First-principles data

At the EAM (force field) level, theta-Al2Cu (I4/mcm) shows an atomic volume of 15.8 A^3/atom. Experimentally, it has a volume of 14.96 Å³/atom (diffraction).
According to LDA, InAlO3(10-10) (P63/mmc) (8.5 Å slab) (remark: doubtful: it includes the strain energy of another functional's geometry) has a surface energy of 1.21 J/m^2.
According to LAK, Ba2SrSn3O9 (P-3m1) has a calculated Eg of 2.25 eV.
According to PBEsol, wurtzite GeC (P63mc) has an a of 3.217 Å, a length of lattice vector c of 5.295 Å, a volumetric mass density of 5.921 g/cm3, a mean nearest-neighbor separation of 1.973 Å and an average distance between Ge and its 4 nearest neighbours of 1.975 Å.
At the PBE level, Bi2Sb2SeTe5(010) (Cm) (6.4 Å slab) (remark: doubtful: it includes the strain energy of another functional's geometry) shows a surface energy of 0.36 J/m^2.
According to PBEsol, the (10-10) surface of sudburyite (PdSb) (10.6 Å slab) has a surface energy of 0.85 J/m^2.
At the vdW-DF level, a substitutional Ge impurity at the Ga site in SrGaAl2As (P3m1) (site fraction 1/6) (remark: doubtful: it includes the strain energy of another functional's geometry) shows a substitution energy E_sub of -0.32 eV.
At the r2SCAN level, a substitutional O impurity at the C site (site 2 of 3) in Ti8C5 (R-3m) (site fraction 1/20) shows a substitution energy E_sub of -4.01 eV.
According to PBE+D3(BJ), a freestanding sheet of InGaSeTe (Cm) (1 layer thick) has a cleavage energy of 0.27 J/m^2.
According to PBEsol, InGaAsSb(11-20) (P3m1) (6.4 Å slab) has a mean nearest-neighbor separation of 2.561 Å, a separation of the film's two opposite outermost atomic planes of 5.127 Å and a separation of the closest pair of atoms of 2.445 Å.
At the PBEsol level, Rb2ZrF6 (P-3m1) shows a volumetric mass density of 4.056 g/cm3, a mean nearest-neighbor separation of 2.203 Å, an a of 6.101 Å, a length of lattice vector c of 4.778 Å and an average distance between Rb and its 12 nearest neighbours of 3.046 Å. When Rb2ZrF6 (P-3m1) is measured, a = 6.16, c = 4.82 Å (X-ray diffraction).
According to PBE, a neutral Al monovacancy (site 3 of 5) in NiCuAl5 (R3m) (supercell of 28 atoms) has a density of states within about 0.4 eV of the Fermi energy of 0.409 states/eV per atom.
At the PBEsol level, PdAg2ZnAl4 (Amm2) shows a formation energy from the elements of -0.22 eV/atom.
At the PBEsol level, In2Sc2Se3Te3 (Imm2) shows a density of states within about 0.4 eV of the Fermi energy of 0.326 states/eV per atom.
According to vdW-DF2, CuO(101) (P42/mmc) (5.0 Å slab) has a WF of 5.96 eV. In the lab, CuO (C2/c) shows a work function of 5.34 eV (photoemission).
At the PET-OMat-S (machine-learned potential) level, Zr3TiN2(010) (Amm2) (15.4 Å slab) shows a surface energy of 1.88 J/m^2.
According to PBE+D3(BJ), Li2H2SO5 (P21) has an atomic volume of 10.1 A^3/atom. In experiments on Li2H2SO5 (P21), the volume is 10.33 Å³/atom (diffraction).
According to PBE, PdTe2 (Pa-3) has an a of 6.690 Å, a volumetric mass density of 8.023 g/cm3, a mean nearest-neighbor separation of 2.766 Å and a separation of the closest pair of atoms of 2.766 Å. Experiment gives PdTe2 (Cd(OH)2 (C6) type, P-3m1) a density of 8.33 g/cm³ (single crystal, pycnometry).
According to AM05, neutral antisite In on the Al sublattice (site 3 of 5) in InAl5PAs5 (Cm) (relative to the pure elements, supercell of 36 atoms) (remark: doubtful: it includes the strain energy of another functional's geometry) has a formation energy E_f of 0.48 eV.
According to PBE, the (0001) surface of ilmenite-type MnNiO3 (R-3) (18.2 Å film) (remark: not the ground state; doubtful) has a calculated Eg of 0.32 eV. In experiments on MnNiO3 (rhombohedral, R-3), the band gap is 2.2 eV (nanostructure, UV-visible absorption).
At the PBE level, W2Si3Ge(010) (Amm2) (9.2 Å slab) shows a mean nearest-neighbor separation of 2.541 Å, a separation of the film's two opposite outermost atomic planes of 7.523 Å and a separation of the closest pair of atoms of 2.493 Å.
According to PBEsol, W2MoN3 (P3m1) has a density of states within about 0.4 eV of the Fermi energy of 0.689 states/eV per atom.
At the MACE-MPA-0 (machine-learned potential) level, Sr2ZrSnO6 (P4/mmm) shows a polycrystalline shear modulus in the Voigt-Reuss-Hill approximation of 83.60 GPa, an E_Hill of 210.4 GPa, an elastic constant C11 of 255.6 GPa, an elastic constant C12 of 110.9 GPa, an elastic constant C13 of 72.97 GPa and an elastic constant C33 of 280.5 GPa.
At the r2SCAN level, a neutral Si monovacancy (site 3 of 3) in HfSi3O8 (P2) (supercell of 24 atoms) shows a total spin moment ms of the cell of 4 Bohr magnetons and a highest spin magnetic moment among all atomic sites of 0.466 Bohr magnetons.